Simulation summary

HfTiO4 [I-4m2] (+1.2% biaxial strain in the (001) plane) was studied in PET-MAD-S 1.6 (machine-learned potential), where its total energy per atom referenced to zero strain equals 3.171 meV per atom and its mean in-plane normal stress in the tension-positive convention equals 3.337 GPa. Within LDA+U, Sn3ZnO4 [P-1] (remark: doubtful: it includes the strain energy of another functional's geometry) is found to have a ΔE relative to the Pmm2 ordered structure (35% unlike pairs) of -10.80 meV per atom. Within PBE+D3(BJ), demicheleite-(Cl) (BiSCl) (uniaxially strained by +1% along [010]) is found to have a total energy per atom referenced to zero strain of 0.380 meV per atom and a σ (uniaxial, tension positive) of 0.544 GPa. A 2D form of SnGeTe2 was studied in PBE0@PBE, where its ionisation energy equals 5.0 eV. hexagonal MnFeP [P-62m] was studied in DFT-PBEsol, where its density of states N(E) averaged over approximately EF ± 0.2 eV equals 0.661 states/eV per atom, its spin polarization near the Fermi level equals -45.79 % and its max. atomic spin moment ms equals 2.780 μ_B. Experimentally, MnFeP (Pnma) has an ordered moment of 2.6 μB (for Mn). Within revTPSS, Fe3PtSeTe3 [P3m1] is found to have a spin polarization near the Fermi level of -24.27 % and a max. atomic spin moment ms of 1.878 μ_B. Within revPBE, Sb2S2Te [I4/mmm, No. 139] (remark: doubtful) is found to have a density of states N(E) averaged over approximately EF ± 0.2 eV of 0.138 states/eV per atom. Ba2SrCo3O6 (barium strontium cobalt oxide) [P6322, No. 182] was studied in PBE+U, where its calculated Eg sampled on the k-grid (possibly larger than the full-zone gap, set to 0 when less than 0.1 eV) equals 1.40 eV. ZrNbO4 (zirconium niobium oxide) [P-4m2, No. 115] was studied in DFT-PBE, where its ΔEf equals -2.9 eV atom⁻¹. GeSi5C5Sn [R3, No. 146] was studied in DFT-PBE, where its compression modulus equals 158 GPa. Within DFT-PBEsol, Ta5NbN6 (tantalum niobium nitride) [R3, No. 146] (at a pressure of 6 GPa) is found to have a density of states N(E) averaged over approximately EF ± 0.4 eV of 0.248 states/eV per atom. RbTiSSe [Pmm2, No. 25] was studied in DFT (LDA), where its total magnetic moment per atom equals 0.2 μB per atom. Al3P2As [I-4m2] was studied in WC, where its average volume per atom equals 21 Å³ per atom. NbW2ReSe8 (niobium tungsten rhenium selenide) [Pmm2, No. 25] (constrained to the NbW2ReS8 lattice) was studied in rev-vdW-DF2, where its average distance from each atom to its closest neighbor equals 2.507 Å and its average of the 3 shortest interatomic distances from the Se site equals 2.515 Å. sudburyite (PdSb) [P63/mmc, No. 194] was studied in DFT-PBE, where its average volume per atom equals 21 Å³ per atom. When it is measured, the volume is 20.10 Å³/atom (diffraction). Within PET-OMAD-S (machine-learned potential), a 2D form of CoIrCl6 (cobalt iridium chloride) (biaxial in-plane strain ε = +2.25%) is found to have a total energy per atom referenced to zero strain of 7.193 meV per atom and a mean in-plane 2D stress (positive = tensile) of 1.325 N/m. Ga5InSb6 [P3m1] was studied in r2SCAN0, where its calculated minimum direct band gap equals 1.323 eV. Within DFT-PBEsol, Y-123 (YBa2Cu3O7) (uniaxially strained by +2% along [100]) is found to have an average volume per atom of 13 Å³ per atom. When unstrained YBa2Cu3O7 (Pmmm) is measured, the volume is 13.24 Å³/atom (diffraction). Within PBE+D3(BJ), ZrPtS4 (zirconium platinum sulfide) [P2/m, No. 10] is found to have a ΔEf of -1.0 eV atom⁻¹. Ca2ZrTiO6 (calcium zirconium titanium oxide) [P4/mmm, No. 123] was studied in hybrid DFT (HSE06), where its calculated band gap Eg equals 4.0 eV. BC2As [Pmm2, No. 25] (ε_biax = +2% in the (100) plane) was studied in DFT (LDA), where its average volume per atom equals 9 Å³ per atom. Within HSE06@PBE, α-Hg2MoO4 [C2/c, No. 15] (uniaxially strained by +2.4% along [001]) is found to have a calculated minimum direct band gap of 2.705 eV. L10 FePt was studied in MEAM (force field), where its average volume per atom equals 13 Å³ per atom. Experimentally, it has a volume of 13.70 Å³/atom (diffraction). Ti2Nb2VN5 (titanium niobium vanadium nitride) [I4mm, No. 107] (ε_biax = -1% in the (100) plane) was studied in BLYP, where its average volume per atom equals 10 Å³ per atom. MgZnO2 [P3m1] (-1% biaxial strain in the (0001) plane) was studied in rigid-ion Morse (force field) (remark: without LO-TO splitting), where its maximum zone-center phonon frequency (no LO-TO splitting) equals 646 1/cm. Within DFT-PBE, 312 MAX phase Ti3C2Ge (ε_biax = -1.2% in the (0001) plane) is found to have a unit-cell parameter a of 3.060 Å, a cell parameter along the c axis of 18.02 Å, a volumetric mass density of 5.461 g/cm3, an average distance from each atom to its closest neighbor of 2.211 Å, a minimum distance from C to its nearest neighbors of 2.080 Å and a longest center-to-vertex distance in the C coordination polyhedron of 2.186 Å. When unstrained Ti3C2Ge (P63/mmc) is measured, a = 3.09, c = 17.764 Å (powder X-ray diffraction) and the density is 5.55 g/cm³. Within DFT (r2SCAN), TiWN (titanium tungsten nitride) [Cm, No. 8] is found to have a ΔEf of -0.9 eV atom⁻¹. Ga3ScO6 [R32] was studied in DFT-PBE, where its conduction-band effective mass equals 0.31 m0. Within DFT-PBE, Mg2Cd2HgSe5 [P3m1] is found to have a volumetric mass density of 5.000 g/cm3, an average distance from each atom to its closest neighbor of 2.643 Å, a unit-cell parameter a of 4.348 Å, a cell parameter along the c axis of 35.25 Å and an average of the 4 shortest interatomic distances from the Mg site of 2.617 Å. rock-salt InN [Fm-3m, No. 225] (constrained to the ScN lattice) was studied in hybrid DFT (HSE06), where its calculated minimum direct band gap equals 2.970 eV. As measured, unstrained InN (P63mc) has a band gap of 0.7 eV (photoluminescence). MoV3O8 (molybdenum vanadium oxide) [C2/m, No. 12] was studied in DFT-PBEsol, where its density of states N(E) averaged over approximately EF ± 0.4 eV equals 0.599 states/eV per atom, its spin polarization near the Fermi level equals 35.75 % and its max. atomic spin moment ms equals 0.887 μ_B. Zr3VN4 (zirconium vanadium nitride) [Pm-3m, No. 221] (ε_biax = -0.5% in the (001) plane) was studied in RPBE, where its calculated band gap Eg equals 0.0 eV.